{"formula": "orthorhombic Zr4Nb4Al3Ga", "sg": "Amm2, No. 38", "xc": "r2SCAN", "remark": "doubtful: the cell and its end members may not have kept one structure", "formation energy referenced to the I4/mmm phases of ZrNbGa and ZrNbAl [meV per atom]": 0.713}
{"formula": "monoclinic Li5CuO4", "sg": "C2/m, No. 12", "case": "-1.5% equibiaxial strain in (100)", "xc": "PBEsol", "min. optical phonon freq. at Γ (imag. as negative) [1/cm]": 244.0}
{"formula": "tetragonal Mg2CdHgSe4", "sg": "I-4, No. 82", "xc": "MACE-MPA-0 (machine-learned potential)", "B0 [GPa]": 41}
{"formula": "orthorhombic TaV2", "sg": "Cmcm, No. 63", "xc": "SG4", "calculated Eg [eV]": 0.00, "lab value": "TaV2 (C-15, Fd-3m): band gap = 0 eV (a metal, no gap)"}
{"formula": "rhombohedral Rb2AuCl", "sg": "R-3m, No. 166", "xc": "LDA", "me* [m0]": 0.41}
{"formula": "rhombohedral ordered Rb0.5Na0.5Br", "sg": "R-3m, No. 166", "xc": "PET-OMat-S (machine-learned potential)", "elastic stiffness coefficient c44 [GPa]": 10.07, "Hill-averaged Poisson ratio": 0.283, "polycrystalline P-wave velocity [km s⁻¹]": 2.775, "speed of sound (shear waves, polycrystal) [km s⁻¹]": 1.527, "Debye temperature from elastic wave velocities [K]": 155.2}
{"formula": "trigonal Ga2AlSb3", "sg": "P3m1, No. 156", "xc": "DSH", "calculated Eg [eV]": 0.91}
{"formula": "monoclinic Al2SSe2", "sg": "Cm, No. 8", "case": "keeping the Ga2SSe2 lattice", "xc": "r2SCAN", "mean distance to the closest neighbouring atom [angstrom]": 2.325, "average of the 4 shortest interatomic distances from the Al site [angstrom]": 2.354}
{"formula": "CaCd3", "sg": "Pm-3m", "xc": "PBEsol", "atomic volume [Å³/atom]": 23.6}
{"formula": "orthorhombic calcium indate", "sg": "Cmcm, No. 63", "xc": "r2SCAN+D3(BJ)-ATM", "static dielectric constant ε0": 17.5}
{"formula": "tetragonal Hf5ZrRh4Cu2", "sg": "I4/mmm, No. 139", "xc": "r2SCAN+rVV10", "calculated Eg [eV]": 0.00}
{"formula": "cubic LiSr4B3N6", "sg": "Im-3m, No. 229", "case": "keeping the LiCa4B3N6 lattice", "xc": "r2SCAN", "calculated direct band gap [eV]": 3.715}
{"formula": "Ti3InN", "sg": "Pm-3m", "case": "+3% uniaxial strain along [001]", "xc": "LDA", "atomic volume [Å³/atom]": 14.0}
{"formula": "trigonal ordered In0.5Ga0.5P", "sg": "P3m1, No. 156", "case": "under an applied pressure of 1 GPa", "xc": "DD-r2SCANH", "calculated Eg [eV]": 1.55, "lab value": "In0.5Ga0.5P (alloy, F-43m) at ambient pressure: band gap = 1.9 eV (295 K)"}
{"formula": "BaMnSO", "sg": "P21/m", "case": "-1% biaxial strain in the (010) plane", "xc": "PET-OMat-S (machine-learned potential)", "highest phonon frequency at q = 0 for the cell used in the calculation [1/cm]": 587.6, "strain-induced change in total energy [meV per atom]": 1.899, "average in-plane normal stress (+ tensile, − compressive) [GPa]": -1.391}
{"formula": "3R-tungsten diselenide", "case": "+1% biaxial strain in (0001), no Poisson relaxation", "xc": "optB88-vdW", "strain-induced change in total energy [meV per atom]": 2.751, "average in-plane normal stress (+ tensile, − compressive) [GPa]": 1.995}
{"formula": "tetragonal LuZrZnCd", "sg": "I4/mmm, No. 139", "xc": "PBEsol", "min. optical phonon freq. at Γ (imag. as negative) [1/cm]": 75.19}
{"formula": "trigonal AlGa3S4F4", "sg": "P3m1, No. 156", "xc": "rVV10", "remark": "without LO-TO splitting", "highest phonon wavenumber at q = 0 (without LO–TO splitting) [1/cm]": 775}
{"formula": "Heusler TiRu2Sn", "sg": "Fm-3m, No. 225", "xc": "HSE06", "calculated direct band gap [eV]": 0.737}
{"formula": "rhombohedral Ba3Sb2O8", "sg": "R-3m, No. 166", "xc": "r2SCAN", "min. optical phonon freq. at Γ (imag. as negative) [1/cm]": -51.92}
{"formula": "hexagonal Al2InP3", "sg": "P6322, No. 182", "xc": "r2SCAN", "density of states within about 0.4 eV of the Fermi energy [states/eV per atom]": 0.279, "highest phonon frequency at q = 0 for the cell used in the calculation [1/cm]": 348.0, "formation energy referenced to the P63/mmc phases of AlP and InP [meV per atom]": 90.66}
{"formula": "SnHfO3", "sg": "R3m", "case": "-4.5% biaxial strain in the (0001) plane, other dimensions held", "xc": "r2SCAN", "min. optical phonon freq. at Γ (imag. as negative) [1/cm]": 141.3, "direction-averaged optical dielectric constant": 5.495, "n∞ (orientational average)": 2.344, "refractive index difference ne − no": -0.076}
{"formula": "orthorhombic NbCu2", "sg": "Immm, No. 71", "xc": "r2SCAN", "density of states within about 0.2 eV of the Fermi energy [states/eV per atom]": 0.393, "mean carrier speed at the Fermi energy [10⁵ m/s]": 4.773}
{"formula": "LaPtIn3", "sg": "I4mm", "case": "-2% biaxial strain in the (001) plane", "xc": "r2SCAN+D3(BJ)-ATM+SOC", "atomic volume [Å³/atom]": 24.2}